Simulation summary

NbO2 (niobium dioxide) in Immm
functional: r2SCANh
volume: 13.2 Å^3/atom
measured: NbO2 (I41/a): volume = 11.72 Å³/atom (diffraction)

V14Fe3B2 in Cmmm
functional: r2SCAN
volumetric mass density: 6.48 g/cm^3
energy relative to the most stable decomposition products: 45 meV/atom
E_coh: 5.05 eV atom⁻¹
N(EF): 0.89 per eV per atom

Tl2CuFeGa2Te6 in P-4m2
functional: r2SCAN+rVV10
total magnetic moment per atom: 0.00 μB/atom

Mn3AlAs3 in Pnma
functional: r2SCAN+rVV10
total magnetic moment per atom: 0.00 μB/atom

MgSnAsP in I212121
functional: r2SCAN+rVV10
formation enthalpy: -0.40 eV atom⁻¹

BaMoO3 in Pn-3
functional: r2SCAN
formation enthalpy: -2.48 eV atom⁻¹
measured: BaMoO3 (cubic perovskite, Pm-3m): formation enthalpy = -1228 kJ/mol (powder, 298.15 K, oxygen bomb calorimetry)

Zr6Nb3C2N7 (01-12) surface in R-3m
functional: r2SCAN
surface energy: 2.08 J/m2

ZnAl2GeN4 in Pmn21
functional: r2SCAN
formation enthalpy: -0.99 eV atom⁻¹